cubic BaPbNb2O6 in #225, 7.5 GPa by HSE06 → theoretical E_g 0.0 eV
tetragonal BaSrWMoO8 in #82 by r2SCAN → theoretical lowest direct bandgap 4.542 eV
L12 trinickel silicide, under +4.5% shear between [110] and [001] by HSE12s → theoretical E_g 0.0 eV; vs expt.: unstrained Ni3Si (Pm-3m): band gap = 0 eV (metallic, no gap)
laitakarite (Bi4Se3) in #166, +3% (0001) biaxial strain by GFN1-xTB (tight binding) (remark: without LO-TO splitting) → highest phonon wavenumber at q = 0 (without LO–TO splitting) 182 cm-1
monoclinic Ga2Al2P3Sb in #8 by LDA (remark: doubtful: it includes the strain energy of another functional's geometry) → E_form -0.4 eV/atom
orthorhombic WRuCoPt in #47 by r2SCAN → DOS within ~0.2 eV of E_F 0.497 states/eV per atom, average electron speed at the Fermi level 4.429 10⁵ m/s, spin polarization around the Fermi energy 12.57 %, highest spin moment of any atom 1.428 μB
trigonal CrGa2O4 in #164 by HSE06 → net spin moment 0.5 Bohr magnetons per atom
tetragonal SnSi7 in #115, +2.4% biaxial strain in (001), no Poisson relaxation by HSE06 → theoretical E_g 0.9 eV
zinc(II) oxide (ZnO), +1.2% (10-10) biaxial strain by HSE06 → mean atomic volume 12 Å3/atom; vs expt.: unstrained ZnO (P63mc): volume = 11.90 Å³/atom (298 K, diffraction)
monoclinic Au2SnBi2 in #11 by SG4 → theoretical E_g 0.0 eV
orthorhombic Zr3VCo2 in #42 by PBEsol → theoretical E_g 0.0 eV
orthorhombic ScBa2TaO6 in #38, fixed ScPb2TaO6 cell by LDA → theoretical lowest direct bandgap 1.580 eV; vs expt.: unstrained ScBa2TaO6 (Fm-3m): band gap = 4.66 eV (powder, diffuse reflectance)
monoclinic BiAlO3 in #8 by PBEsol (remark: without LO-TO splitting) → highest phonon wavenumber at q = 0 (without LO–TO splitting) 671 cm-1
hexagonal ScAlSi in #189 by PET-OMAD-S (machine-learned potential) → mean atomic volume 17 Å3/atom
MgMo2Pt3 in P4/mmm by PBEsol → ρ_0λ along c 10.39 10⁻¹⁶ Ω m², polycrystalline Poisson's ratio ν (Hill average) 0.265, v_L (polycrystal) 5.125 km s⁻¹, polycrystalline transverse sound velocity 2.897 km s⁻¹, Debye temperature Θ_D from the average sound velocity 388.5 K
hexagonal Cd3S2Te in #186 by Stillinger-Weber (force field) → mean atomic volume 28 Å3/atom
tetragonal SrZrN2 in #129, fixed SrTiN2 cell by PET-OMat-S (machine-learned potential) (remark: without LO-TO splitting) → highest phonon wavenumber at q = 0 (without LO–TO splitting) 829 cm-1
Al4P3N in Pm-3m by PBEsol → B_0 124 GPa
hexagonal strontia (SrO) in #186 by LDA → one-third of the trace of the high-frequency dielectric tensor 3.419, zero-frequency electronic refractive index (directional average) 1.849, signed birefringence (n_ε − n_ω) 0.018; vs expt.: SrO (Fm-3m): electronic permittivity = 3.46; SrO (rock-salt, Fm-3m): refractive index = 1.87 (at 589 nm)
orthorhombic Sc2Ni2Si in #71 by PET-OMat-S (machine-learned potential) → B_0 118 GPa
Au2AgZn in P4/mmm, at 3 GPa by HSE06 → mean atomic volume 16 Å3/atom
Al4PAs2Sb in R3m, at 3 GPa by HSE06 → theoretical lowest direct bandgap 1.488 eV
monoclinic Al4SbN3 in #4 by AM05 (remark: doubtful: it includes the strain energy of another functional's geometry) → E_form -0.8 eV/atom
tetragonal LaIrAl5 in #123 by SCAN+rVV10 → DOS within ~0.2 eV of E_F 0.252 states/eV per atom